TiSnPtS6 (P3m1) (on the lattice of NbSnPtS6) was studied in optPBE-vdW, where its computed smallest valence-to-conduction band gap at the same k-point equals 0.568 eV.

Within HSE06, Ba2CaAs2 (Cmc21) is found to have a computed smallest valence-to-conduction band gap at the same k-point of 1.630 eV.

rhombohedral COTe (R3m, rhombohedral) was studied in SCAN0, where its computed smallest valence-to-conduction band gap at the same k-point equals 5.014 eV.

In the lab, unstrained HfSe2 (1T, P-3m1) shows a smallest direct gap of 2.02 eV (reflectivity). 1T-HfSe2 (P-3m1) (+1.5% uniaxial strain along [0001]) was studied in MN12-SX, where its computed smallest valence-to-conduction band gap at the same k-point equals 2.294 eV and its hole effective mass m$_h$* harmonically averaged over directions equals 0.293 m₀.

tetragonal CsBe$_4$As$_3$ (P4/mmm, tetragonal) (uniaxially strained by +3% along [001], zero transverse strain) was studied in PBEsol+D3, where its computed smallest valence-to-conduction band gap at the same k-point equals 0.659 eV.

Within Hartree-Fock, monoclinic InNbP$_2$O$_8$ (C2/m, monoclinic) (P = 9 GPa) is found to have a computed smallest valence-to-conduction band gap at the same k-point of 7.390 eV.

monoclinic Na$_2$LaYTe$_4$ (P2/m, monoclinic) was studied in TPSSh, where its computed smallest valence-to-conduction band gap at the same k-point equals 1.888 eV.

rhombohedral BaMgC$_2$N$_4$ (R-3m, rhombohedral) was studied in GW (G0W0@r2SCAN), where its computed smallest valence-to-conduction band gap at the same k-point equals 4.300 eV.

double perovskite NaBa$_2$O$_6$I was studied in DD-RSH-CAM, where its computed smallest valence-to-conduction band gap at the same k-point equals 6.065 eV.

Within evGW0@r2SCAN, ScGe2BiTe5 (P3m1) (-2% biaxial strain in the (0001) plane) is found to have a computed smallest valence-to-conduction band gap at the same k-point of 0.907 eV.

orthorhombic ordered Zn$_{0.6}$Hg$_{0.4}$S$_{0.8}$Te$_{0.2}$ (Imm2, orthorhombic) (+0.8% (001) biaxial strain) was studied in HSE06, where its computed smallest valence-to-conduction band gap at the same k-point equals 0.893 eV.

Within HSE06, monoclinic Cu$_2$HgSiSeS$_2$Te (Cm, monoclinic) (uniaxially strained by +3% along [001], zero transverse strain) is found to have a computed smallest valence-to-conduction band gap at the same k-point of 1.235 eV, a strain energy E$_s$ of 6.083 meV/atom and a uniaxial stress σ (positive in tension) of 2.777 GPa.

In the lab, MgLi2SnSe4 (orthorhombic diamond-like, Pmn21) shows a band gap of 2.62 eV (powder, 300 K, UV-vis-NIR diffuse reflectance). tetragonal MgLi$_2$SnSe$_4$ (I-4, tetragonal) was studied in HSE06, where its computed smallest valence-to-conduction band gap at the same k-point equals 2.819 eV and its hole effective mass m$_h$* harmonically averaged over directions equals 0.603 m₀.

trigonal ordered In$_{0.25}$Al$_{0.75}$P (P3m1, trigonal) was studied in rev-vdW-DF2, where its computed smallest valence-to-conduction band gap at the same k-point equals 1.672 eV.

Within v2-sregTM, triclinic C$_{16}$H$_{20}$S$_2$ (P-1, triclinic) is found to have a computed smallest valence-to-conduction band gap at the same k-point of 2.598 eV.

Within HSEsol, cubic Ca$_2$Ta$_2$O$_7$ (Fd-3m, cubic) (+1.6% uniaxial deformation along [111]) is found to have a computed smallest valence-to-conduction band gap at the same k-point of 3.692 eV.

Within SCAN0, tetragonal AgCuMgSiSe$_4$ (I-4, tetragonal) is found to have a computed smallest valence-to-conduction band gap at the same k-point of 2.711 eV and a 50th-percentile optical transition energy of 7.268 eV.

Within PBEsol, LiLaNiSi (F-43m) is found to have a computed smallest valence-to-conduction band gap at the same k-point of 0.729 eV.

Within HSE03, pyrochlore-type Sc$_2$Si$_2$O$_7$ (strained +4.5% in shear between [001] and [110]) is found to have a computed smallest valence-to-conduction band gap at the same k-point of 5.392 eV.

Within HSE06, monoclinic ordered Ga$_{0.75}$Al$_{0.125}$In$_{0.125}$As$_{0.875}$Sb$_{0.125}$ (Cm, monoclinic) (-1% uniaxial deformation along [001]) is found to have a computed smallest valence-to-conduction band gap at the same k-point of 1.112 eV.

tetragonal Ba$_3$In$_2$O$_6$ (I4/mmm, tetragonal) was studied in PBEsol, where its computed smallest valence-to-conduction band gap at the same k-point equals 1.468 eV.

Within HSE06, NaGeBiTe3 (P3m1) (-1% uniaxial strain along [0001]) is found to have a computed smallest valence-to-conduction band gap at the same k-point of 1.544 eV, a hole effective mass m$_h$* harmonically averaged over directions of 0.446 m₀, a strain energy E$_s$ of 0.393 meV/atom and a uniaxial stress σ (positive in tension) of -0.385 GPa.

Within PBEsol, Mg3Al2O6 (R3m) is found to have a computed smallest valence-to-conduction band gap at the same k-point of 3.633 eV.

Within DD-r2SCANH, tetragonal Na$_2$LiSbSe$_4$ (I-4, tetragonal) (at the lattice parameters of Na$_2$LiPSe$_4$) is found to have a computed smallest valence-to-conduction band gap at the same k-point of 2.634 eV and a 50th-percentile optical transition energy of 6.455 eV.